| formula | space group | system | functional | remark | result | expt. |
|---|---|---|---|---|---|---|
| NH₃⁺ + BF₂ + 2e⁻ fragmentation channel of gas-phase BF₂(NH₃) under electron impact | - | - | r2SCAN-D4//ωB97X-D3(BJ) | not checked against measurements | minimum energy thermochemically required for the reaction at 0 K 10.75 eV | - |
| rocksalt MgO | - | arsenic dopant on a magnesium site | hybrid DFT (HSE06) | - | closest arsenic–oxygen distance, charge state -1 2.07 angstrom; off-center displacement of As (charge state -1) 0.63 angstrom; closest arsenic–oxygen distance, charge state -2 2.03 angstrom; off-center displacement of As (charge state -2) 0.75 angstrom; closest arsenic–oxygen distance, charge state -3 1.90 angstrom; off-center displacement of As (charge state -3) 1.05 angstrom | - |
| Ir(111)-(2×2) with 0.25 ML of O in fcc sites | - | Cl atom (bonded to 2 Ir of the surface) of reacted Cl2 (split into 2 × Cl (on Ir)), surface coverage 0.98 nm⁻² | RPBE ΔSCF on r2SCAN+rVV10 geometries | other products may be lower | Cl 2p3/2 binding energy (referenced to the Fermi level, calibrated to one measured line) 198.07 eV | - |
| nonpolar orthorhombic Pbcn HfO₂ co-doped with 3.12% Sc on the cation sublattice and 1.56% F on the anion sublattice | - | 0 GPa, Hf₃₁ScO₆₃F quasirandom supercell, single configuration | r2SCAN+rVV10 | - | effective coordination number (ECN) of F 2.9; mean bond length around F 2.207 angstrom | - |
| ScNi | Pm-3m | - | DFT-PBEsol | - | lattice parameter a 3.122 angstrom | a = 3.171 Å (polycrystal, X-ray diffraction) |
| reaction Co(CO)* → Co* + CO* on Si-terminated CoSi2(111) precovered with 2.7 Co per nm² | - | lateral cell area: 1.12 nm² | RPBE//rev-vdW-DF2 | this method puts whole depositions too far uphill; the program warned about an electronic state | reaction energy E_rxn, non-interacting separate adsorbates -0.08 eV | - |
| α-SnO | P4/nmm, tetragonal | silicon dopant on an oxygen site | r2SCAN+rVV10 | - | closest silicon–oxygen distance, charge state 0 1.77 angstrom; off-center displacement of Si (charge state 0) 0.80 angstrom | - |
| hydroxylated monoclinic ZrO2(-111), with 4.5 bridging OH per nm² | - | reaction C6H6N* + H2 → aniline + H* at a full inhibitor layer of aniline (bound by aniline + OH* → C6H6N* + H2O; 2.3 per nm²), 1.33 nm² cell, gas at 10 Pa | transition-state theory on optB88-vdW//r2SCAN+rVV10 | r2SCAN+rVV10 missed its lab check on layers' densities and losses; with estimated vibrations | common logarithm of the forward reaction rate coefficient (per second, from the adsorbed state) at 250 °C 1.6 | - |
| H₂/NH-terminated TiN(111), NH filling the next N layer | - | molecularly adsorbed at 1.08 per nm² | r2SCAN+rVV10 | not checked against measurements; an idealized termination | adsorption energy, negative when adsorption is favourable -0.06 eV | - |
| second intermediate in the aqueous cleavage of the Si-N bond of Si(OH)3-NH2 (a cluster model of silicon nitride) by acid hydrolysis with H3O⁺ | - | 4 further explicit waters, etchant at 1 mol/L, associative path; at this point: adduct | B3LYP-D4/C-PCM | - | Si–N(leaving group) distance 1.964 angstrom | - |
| amorphous organosilica (SiCOH) with a quarter of its siloxane linkages replaced by Si-CH₂-Si (represented by Si₃₂C₁₆O₄₈H₃₂) | - | reaction Si-C + H2 → Si-H + H-C of one molecule with one Si-C bond, saddle-point configuration for a single 1.86 Å bond chosen for a low saddle-point energy, nearest neighbours 1 O and 3 C for the attacked Si, 2 H and 2 Si for the leaving C, angles to the bond at the latter 99°, 107° and 132° | r2SCAN+rVV10 | the glass is a bond-switching model; other bonds change too | imaginary frequency (rest of the glass fixed) 1266 cm^-1; Si···C separation of the attacked centre and the leaving atom 2.24 angstrom; distance of the molecule's attacking hydrogen atom from the attacked silicon atom 1.68 angstrom; d(H_attacking–H_transferred) 1.11 angstrom; C···H distance (leaving atom to transferred atom) 1.36 angstrom | - |
| [CrCl₄(H₂O)₂]⁻(aq) | - | octahedral, spin multiplicity 4 | ωB97M-V/SMD//B3LYP-D4 with 12 explicit outer waters | - | total IAO charge on the outer water molecules 0.04 e | - |
| shorted metal-ferroelectric-metal structure of Pca2_1 HfO₂(001) with Mo(110) as top and bottom electrodes | - | 8 cation planes thick, bcc Mo strained to fit the film, abrupt single-domain model, polarization counted from cubic fluorite, planes counted from the interface that the polarization points away from | r2SCAN+rVV10 | not checked against measurements | mean net Bader charge on the cations of cation layer 7 2.65 e; mean net Bader charge on the cations of cation layer 8 2.29 e | - |
| gas-phase dissociative ionization e⁻ + SiMe(vinyl) → Si(vinyl)⁺ + CH3 + 2 e⁻ | - | - | CCSD(T)//ωB97X-D3(BJ) | not checked against measurements | minimum energy thermochemically required for the reaction at 0 K 9.95 eV | - |
| anatase TiO2 | I41/amd | interstitial Cu | r2SCAN with HSE06 band edges | a further charge may be stable; a lower state may be missing | maximum stable charge state, q_max 3 e; lowest stable charge state 0.00 e | - |
| extra Zn atom in amorphous phosphosilicate with eight Si per P | - | charge state +1, EF at midgap, averaged over the lowest-energy site of each cell | r2SCAN+rVV10 on r2SCAN geometries | not checked against measurements; the glass is a bond-switching model | solution energy with respect to elemental bulk Zn 1.51 eV; solution energy (atomic Zn reference) -0.17 eV | - |
| fluorine-passivated Si(100)-2×1 surface with one fluorine atom on each dimer atom | - | etch step (*Si)SiF3 + H2O(g) → *SiH + SiF3(OH)(g) (H2O breaking the last Si-Si back bond; once the site has reacted with 2 F2), 1.18 nm² slab model | RPBE//r2SCAN+rVV10 | not checked against measurements; may include the relief of strain in an etched pit | net energy change from isolated reactants to isolated products -1.77 eV; ΔE_rxn from isolated reactants to adsorbed products (before desorption) -1.52 eV; desorption energy E_des of the volatile product -0.24 eV | - |
| sinoite (Si₂N₂O) | - | nitrogen vacancy, charge 0, spin 1/2, about C1 symmetry, nucleus: Si with 1 O at 1.63 Å and 2 N at 1.72 to 1.75 Å, 3.22 Å from the atom with the most spin | hybrid DFT (HSE06) | a lower, rearranged state exists; the state is in doubt; the isotropic part lacks core polarization | isotropic part of the ²⁹Si hyperfine tensor -350 MHz; silicon-29 dipolar hyperfine coupling constant (A∥ − A_iso)/2 -20.7 MHz | - |
| Si–Si bond scission by HF₂⁻ in water for the silicon model cluster Si(OH)₃–SiH₃ | - | 1 further explicit water, etchant at 1 mol/L, associative path | ωB97M-V/C-PCM//B3LYP-D4 | this method missed its lab check; the change with temperature is unreliable; with so few waters the separated reactants lie too high, so the etchant seems too reactive | log10 of the per-bond transition state theory rate in s⁻¹ at 80 °C in 1 M etchant 4.8 | - |
| reaction MoCl4(g) + N2H4(g) → Mo(s) + N2(g) + 4 HCl(g) | - | - | CCSD(T) with measured sublimation enthalpies | - | reaction enthalpy ΔH at T = 298 K -1.62 eV | - |
| non-crystalline In–Ga–Zn oxide with [In]:[Ga]:[Zn] = 4:2:3 | - | O atom (bonded to 2 In, 1 Ga and 1 Zn; 3.70 Å from the defect) at interstitial H (charge -1; as a hydroxyl; nearest metals Zn at 2.5 Å, In at 2.5 Å, In at 2.5 Å, In at 2.7 Å and Zn at 2.9 Å) | DFT (r2SCAN) | not checked against measurements; a learned potential made the glass; it may ionize in a larger cell; metals trap two of the electrons, and in HSE06 such forms are almost never as stable as charge +1; without the cell's charged background, about 0.2 eV higher per unit of positive charge; with the core hole its sign may differ | initial-state chemical shift of the O 1s binding energy from its mean in the defect-free film -0.39 eV; initial-state oxygen 1s core-electron binding energy minus that of the same atom without the defect -0.17 eV | - |
| OH-passivated 4H-SiC(0001) (one Si–OH bond per topmost Si) | - | reaction O-H* + MoO2Cl2 → O-MoOCl2(OH)*, 0.98 nm² slab cell, gas phase at 10 Pa | transition-state theory on rev-vdW-DF2//r2SCAN+rVV10 | this method missed its lab check on sticking probabilities; a higher saddle may lie on the way; a lower path may exist; an unconfirmed saddle; on the hexagonally stacked one of this polytype's two terraces; the product can fall back, so it assumes a further step that takes 1 s; with estimated vibrations | log10 of the net rate per site in s⁻¹ at 150 °C, ignoring competing reactions -16.0; log10 of the net rate per site in s⁻¹ at 250 °C, ignoring competing reactions -14.6; log10 of the net rate per site in s⁻¹ at 350 °C, ignoring competing reactions -14.7; log10 of the net rate per site in s⁻¹ at 450 °C, ignoring competing reactions -14.8 | - |
| O vacancy in amorphous Ga–Zn–O with a cation ratio Ga:Zn of 5:1 | - | sample average | r2SCAN + transition-state theory | a learned potential made the glass; not checked against measurements | log10 of the effective defect diffusivity in cm²/s at 100 °C, Fermi level at the conduction band minimum, including trapping at charge 0 -25.7; log10 of the effective defect diffusivity in cm²/s at 200 °C, Fermi level at the conduction band minimum, including trapping at charge 0 -20.4; log10 of the effective defect diffusivity in cm²/s at 300 °C, Fermi level at the conduction band minimum, including trapping at charge 0 -17.0; log10 of the effective defect diffusivity in cm²/s at 400 °C, Fermi level at the conduction band minimum, including trapping at charge 0 -14.6 | - |
| missing O atom with H added, near the boundary of amorphous Al₂O₃ on amorphous InGa₃Zn₂O₈ | - | within non-crystalline InGa₃Zn₂O₈, 4.9 Å from interface no. 1 | hybrid DFT (HSE06) | one site in one model; not checked against measurements | detachment energy of hydrogen as a free atom, with the charge state staying at +1 2.76 eV; energy released on binding a free H atom, with the Fermi level at the conduction-band minimum of amorphous InGa₃Zn₂O₈ 2.61 eV | - |